In the lab, AlN (F-43m) shows a highest zone-centre phonon of 646 cm⁻¹ (film, infrared spectroscopic ellipsometry).
Task: estimate the PBE+D4 result for aluminum nitride (No. 225) (+1.6% biaxial strain in the (111) plane) (remark: without LO-TO splitting).
Answer: ω$_{max}$(Γ) 446 cm-1

Task: estimate the DFT (PBE) result for elpasolite CLLC (No. 225) (at 2 GPa).
Answer: volume per atom 29 A^3/atom

Task: estimate the RPBE result for ordered InAs$_{0.5}$Sb$_{0.5}$ (No. 115).
Answer: volume per atom 35 A^3/atom

Q: What does PET-OMat-S (machine-learned potential) give for LiTaF$_{3}$ (No. 194)?
A: The volume per atom is 18 A^3/atom.

Task: estimate the WC result for Li$_{8}$VO$_{6}$ (No. 148).
Answer: total magnetic moment per atom 0.1 μB per atom

Q: What does HSE06 hybrid DFT give for Ge$_{3}$Hf$_{3}$N$_{8}$ (No. 9)?
A: The computed VBM–CBM gap is 3.5 eV.

Task: estimate the r2SCAN meta-GGA result for LaBiAl2O6 (I-42m) (+1.5% uniaxial strain along [100], other dimensions held) (remark: doubtful).
Answer: hole conductivity effective mass (directional harmonic mean) 1.384 m_0

Task: estimate the DFT (PBEsol) result for EuGe2-type calcium disilicide (-1.5% biaxial strain in the (11-20) plane) (remark: doubtful).
Answer: E$_{strain}$ 3.883 meV/atom

Q: What does DFT (PBE) give for CoCd$_{2}$Ga$_{2}$ (No. 141)?
A: The maximum atom-resolved spin moment is 0.000 Bohr magnetons.

Task: estimate the DFT (PBE) result for a 2D sheet of GeBi$_{2}$Te$_{4}$ (+1.6% uniaxial strain in its plane, at right angles to a shortest lattice vector).
Answer: EA 4.3 eV

Task: estimate the PBE+D3(BJ) result for SrSbSe2F (P4/nmm) (+2.4% biaxial strain in the (001) plane).
Answer: E$_{strain}$ 9.093 meV/atom and mean biaxial stress (tension positive) 2.495 GPa

Q: What does PBE+D3(BJ) give for LuNbSe$_{4}$ (No. 187) (+1% biaxial strain in the (0001) plane, other dimensions held)?
A: The average nearest-neighbour interatomic distance is 2.703 Å, the shortest Nb–neighbor distance in the first coordination shell is 2.630 Å and the longest Nb bond length in the first coordination shell is 2.630 Å.

Task: estimate the DFT (PBE) result for Mn$_{3}$Fe$_{3}$GaSi (No. 160) (+1% uniaxial strain along [0001]) (remark: doubtful).
Answer: volume per atom 12 A^3/atom

Q: What does DFT-LDA give for MnFeNi$_{6}$ (No. 123) (+1.5% biaxial strain in the (100) plane)?
A: The density of states within about 0.2 eV of the Fermi energy is 0.864 states/eV per atom, the spin polarization ratio near the Fermi energy is -31.70 % and the maximum atom-resolved spin moment is 3.188 Bohr magnetons.

In experiments on CuZn2GaS4 (I-42m), the volume is 19.03 Å³/atom (299 K, diffraction).
Q: What does DFT (PBEsol) give for stannite CuZn$_{2}$GaS$_{4}$?
A: The volume per atom is 19 A^3/atom.

Q: What does MACE-MPA-0 (machine-learned potential) give for Mo6NiSe8 (R-3)?
A: The C11 is 46.88 GPa, the C12 is 16.74 GPa, the C13 is 34.35 GPa, the C33 is 144.3 GPa and the C44 is 25.58 GPa.

Experimentally, Na2SeO4 (Fddd) has a = 6.099, b = 10.163, c = 12.59 Å (diffraction, on the paper's own axes) and a density of 3213 kg/m³ (290 K).
Q: What does DFT (PBE) give for Na2SeO4 (Fddd)?
A: The unit cell dimension a is 6.194 Å, the lattice constant b is 10.35 Å, the c is 12.77 Å, the density ρ is 3.065 g/cm³, the average nearest-neighbour interatomic distance is 1.873 Å and the shortest O–neighbor distance in the first coordination shell is 1.676 Å.

Task: estimate the r2SCAN meta-GGA result for Ba2GaTaO6 (P4/mmm).
Answer: hole conductivity effective mass (directional harmonic mean) 1.466 m_0

In experiments on Zr (Im-3m), the volume is 23.72 Å³/atom (diffraction).
Q: What does ADP (force field) give for face-centered cubic zirconium?
A: The volume per atom is 23 A^3/atom.

Task: estimate the SevenNet-l3i5+D3(BJ) (machine-learned potential) result for ScYTa$_{2}$O$_{8}$ (No. 5).
Answer: volume per atom 12 A^3/atom

In experiments on AgInTe2 (I-42d), the formation enthalpy is -123 kJ/mol.
Task: estimate the DFT (PBEsol) result for silver indium telluride (No. 160).
Answer: E$_{form}$ -0.2 eV/atom

Task: estimate the PET-OMat-S (machine-learned potential) result for Pb3SnRu2O9 (P4/mmm) (-1% biaxial strain in the (100) plane).
Answer: E$_{strain}$ 2.152 meV/atom and mean biaxial stress (tension positive) -2.607 GPa

Q: What does WC give for ordered Ge$_{0.2}$Si$_{0.8}$C (No. 160)?
A: The electron band mass is 0.37 m_0.

When AgAlSe2 (I-42d) at ambient pressure is measured, the band gap is 2.55 eV.
Task: estimate the r2SCAN meta-GGA result for chalcopyrite AgAlSe2 (I-42d) (at 1.5 GPa).
Answer: computed VBM–CBM gap 1.8 eV